Calculated properties

Y4GaAlAs6 [#156] by PBEsol -> CBM effective mass 0.10 mₑ
NbW2ReS8 [#25], -2.4% biaxial strain in the (010) plane by r²SCAN+D3(BJ) -> mean atomic volume 17.2 Å³/atom
HfMo2N3 [#12], +2.4% biaxial strain in the (010) plane, other dimensions held by PBEsol -> mean density of states in a window of roughly ±0.4 eV centred on EF 0.375 states/eV per atom, E_strain 29.79 meV atom⁻¹, average in-plane stress (tensile positive) 18.02 GPa
ordered PbSe0.5Te0.5 [#99], +0.5% uniaxial strain along [001] by r2SCAN -> a 4.500 Å, c lattice constant 6.488 Å, density ρ 7.850 g/cm^3, average nearest-neighbour interatomic distance 3.028 Å, minimum first-shell distance around Te 3.143 Å, longest Te bond length in the first coordination shell 3.345 Å
infinite-layer CaCoO2 [#123], +2% uniaxial strain along [100] by PW91 -> net magnetic moment μ 0.48 μ_B/atom
ordered Sb2Se0.5Te2.5 [#8] by HSEsol -> calculated E_gap 0.50 eV
Fe4Co5Pt [#65], -0.5% uniaxial strain along [001] by PBEsol -> longest Fe bond length in the first coordination shell 2.829 Å, average transverse strain 0.164 %
InGaSeS [#156] by HSE06 -> calculated E_gap 1.45 eV
Cs2AgSbI6 [P4/mmm], +3.6% biaxial strain in the (100) plane, other dimensions held by PBEsol (remark: doubtful) -> E_strain 13.52 meV atom⁻¹
RuWNiAl [#216], on the lattice of RuCoNiAl by PBE -> mean density of states in a window of roughly ±0.2 eV centred on EF 0.694 states/eV per atom, mean Fermi speed 3.134 10⁵ m/s, maximum local spin moment 0.000 μB
germanium-IV by PET-OMat-S (machine-learned potential) -> mean atomic volume 21.8 Å³/atom [observed: Ge (Fd-3m): volume = 22.63 Å³/atom (diffraction)]
CdI2-type zirconium(IV) selenide by rev-vdW-DF2 -> Hill-averaged shear modulus GH 24.20 GPa, E_VRH 58.48 GPa, elastic stiffness constant C11 109.2 GPa, elastic stiffness constant C12 22.30 GPa, elastic stiffness constant C13 8.68 GPa
LiCrAsBr [#156] by MACE-MPA-0 (machine-learned potential) -> Hill-averaged shear modulus GH 19.20 GPa, E_VRH 49.91 GPa, elastic stiffness constant C11 70.00 GPa, elastic stiffness constant C12 29.83 GPa, elastic stiffness constant C13 22.78 GPa, elastic stiffness constant C33 82.77 GPa
Mo2S2SeTe [#156], -1% biaxial strain in the (0001) plane by mBJ -> calculated E_gap 0.60 eV
Sn4ZrSe10 [#164] by optB88-vdW -> mean atomic volume 27.2 Å³/atom
MoRe3S4Te4 [#160], -1.5% biaxial strain in the (0001) plane by PBE -> mean density of states in a window of roughly ±0.4 eV centred on EF 0.245 states/eV per atom, E_strain 4.446 meV atom⁻¹, average in-plane stress (tensile positive) -2.148 GPa